1. Fe<sub>3</sub>Sn [Pm-3m]: DFT-r2SCAN mean atomic volume 14.0 Å³ per atom [measured: Fe3Sn (P63/mmc): volume = 13.98 Å³/atom (diffraction)]
2. padmaite (BiPdSe): anisotropic Eliashberg theory in PBEsol superconducting transition temperature from anisotropic Eliashberg theory 0.2 K [measured: superconducting temperature = 1 K]
3. calcium zirconate (CaZrO<sub>3</sub>) [R3c], window: 120 400: DFT-PBEsol position of the strongest Raman peak between 120 and 400 cm⁻¹ 211 cm-1, differential Raman cross-section per unit volume of the most intense peak between 120 and 400 cm⁻¹ 103.2 10⁻⁹ per cm and steradian, total Raman dS/dΩ (non-LO modes, 120–400 cm⁻¹) 334.6 10⁻⁹ per cm and steradian, area of the most intense Raman band in the 120–400 cm⁻¹ range as a percentage of the full-spectrum area 18 %, highest Γ-point phonon frequency without LO–TO splitting 759 cm-1
4. CdTaS<sub>2</sub> [P6<sub>3</sub>/mmc]: r2SCAN, from the Fermi surface mean free-carrier plasma frequency ω<sub>pl</sub> 4.00 eV